DFT results

With r²SCAN, we obtain for a neutral O-site vacancy in monoclinic Sr$_{2}$Sb$_{2}$O$_{2}$S$_{3}$ (C2/m) (27-atom cell, from the pure elements) an E$_{f}$ of 4.0 eV.
With r²SCAN, we obtain for the (010) surface of orthorhombic Nb$_{5}$Al intermetallic (Cmmm) (20.4 Å film) a mean density of states in a window of roughly ±0.2 eV centred on E$_{F}$ of 0.953 states/eV per atom.
With HSE, we obtain for O replacing N (site 8 of 8) in rhombohedral yttrium scandium nitride YScN$_{2}$ (R3m) (1 in 24) a theoretical largest energy gap near the Fermi level of 0.960 eV and a theoretical HOMO-LUMO gap of 0.000 eV.
With LDA, we obtain for a neutral O-site vacancy in tetragonal barium gold oxide Ba$_{5}$Au$_{2}$O$_{8}$ (I4/mmm) (30-atom cell, from the pure elements) (remark: doubtful: it includes the strain energy of another functional's geometry) an E$_{f}$ of 2.9 eV.
Calculations on orthorhombic scandium niobate (Cmmm) with GW (G₀W₀@HSE06) yield a theoretical VBM–CBM gap of 4.0 eV. Experimentally, ScNbO4 (monoclinic wolframite-type, P2/c) has a band gap of 4.8 eV (powder, UV-vis diffuse reflectance).
Calculations on Se substituting for C (next to 6 Ta) in Ta2Nb3C2N3 (P3m1) (1 in 8) with GGA-PBEsol yield a ΔE$_{sub}$ of 1.6 eV.
Calculations on monoclinic V$_{5}$Ru$_{2}$ intermetallic (C2/m) with r2SCAN+SOC (remark: doubtful: it includes the strain energy of another functional's geometry) yield a formation enthalpy of -0.4 eV atom⁻¹.
Calculations on a (001) film of HfNb6Mo2 (about 9 Å thick (on the ordered crystal's own axes), with Ta for the outermost Nb) with GGA-PBEsol yield a mean density of states in a window of roughly ±0.2 eV centred on E$_{F}$ of 0.999 states/eV per atom.
With HSE, we obtain for a neutral Sc vacancy in Sc3Pt2Sn3 (P31m) (24-atom cell, from the pure elements) (remark: doubtful: it includes the strain energy of another functional's geometry) an E$_{f}$ of 2.7 eV.
Calculations on the (100) surface of CoAlGe (P4/nmm) (9.7 Å film) with PBEsol+DMFT yield a largest lasting magnetic moment of any d shell in the paramagnetic regime of 0.195 μ_B, a maximum equal-time d-shell moment of 1.362 μ_B and a quasiparticle mass enhancement of 1.315.
Calculations on the (100) surface of tetragonal Mg$_{2}$LaPt$_{2}$ intermetallic (I4/mmm) (4.1 Å film) with N12 yield a WF of 3.2 eV.
Calculations on a neutral P-site vacancy (site 3 of 6) in monoclinic In$_{4}$Ga$_{3}$P$_{6}$As (Cm) (42-atom cell, from the pure elements) with r²SCAN yield an E$_{f}$ of 3.6 eV.
With r²SCAN, we obtain for a neutral Mg-site vacancy in tetragonal MgMn$_{2}$Pd$_{5}$ intermetallic (I4/mmm) (32-atom cell, from the pure elements) an E$_{f}$ of 2.9 eV.
With MACE-MPA-0+D3(BJ) (machine-learned potential), we obtain for AlGaSb2O8 (Cm) a B$_{0}$ of 164 GPa.
Calculations on a neutral Pt antisite on the Zn site (5-fold site) in tetragonal Sr$_{2}$PtZn$_{3}$Ga$_{4}$ intermetallic (P-4m2) (30-atom cell) with GGA-PBEsol yield a mean density of states in a window of roughly ±0.4 eV centred on E$_{F}$ of 0.438 states/eV per atom.
Calculations on a neutral K-site vacancy in tetragonal KNaMg$_{2}$Bi$_{2}$ intermetallic (P4mm) (24-atom cell, from the pure elements) with MS0 (remark: doubtful: it includes the strain energy of another functional's geometry) yield an E$_{f}$ of 1.7 eV.
Calculations on the tetragonal calcium gold copper germanide CaAuCuGe$_{2}$(100) surface (I-4m2) (4.2 Å film) with r²SCAN yield a γ$_{surf}$ of 0.9 J/m^2.
Calculations on the (001) surface of SrAg2Te2 (C2/c) (10.1 Å film) with HSE yield a conduction band minimum below the vacuum level of 2.9 eV.
With GGA-PBEsol, we obtain for CaBiO2I (Cmcm) a modulus of rigidity (Hill average) of 21.83 GPa, a polycrystalline Young's modulus (Hill) of 56.45 GPa, a ν$_{H}$ of 0.293, an isotropic aggregate V$_{P}$ of 3.398 km s⁻¹ and a speed of sound (shear waves, polycrystal) of 1.840 km s⁻¹.
With HSE, we obtain for S replacing Se (site 4 of 8) in trigonal cadmium mercury zinc selenide Cd$_{4}$HgZn$_{3}$Se$_{8}$ (P3m1) (1 in 24) a theoretical largest energy gap near the Fermi level of 1.118 eV and a theoretical HOMO-LUMO gap of 1.118 eV.
Calculations on Mg3Ag2Al7 (R-3m) with HSEsol yield a mean density of states in a window of roughly ±0.4 eV centred on E$_{F}$ of 0.283 states/eV per atom.
With SevenNet-l3i5 (machine-learned potential), we obtain for neutral interstitial O in trigonal Mg$_{6}$RhAg$_{2}$ intermetallic (P-3m1) (36-atom cell, from the pure elements) an E$_{f}$ of -4.1 eV.
With r2SCAN+rVV10, we obtain for the (110) surface of tetragonal Ni$_{3}$InAl$_{2}$ intermetallic (P4/mmm) (8.3 Å film) a mean density of states in a window of roughly ±0.2 eV centred on E$_{F}$ of 0.458 states/eV per atom.
Calculations on a neutral Se interstitial in NaCrSe2 (P-3m1) (36-atom cell) with LDA yield a theoretical largest energy gap near the Fermi level of 0.425 eV and a theoretical HOMO-LUMO gap of 0.425 eV.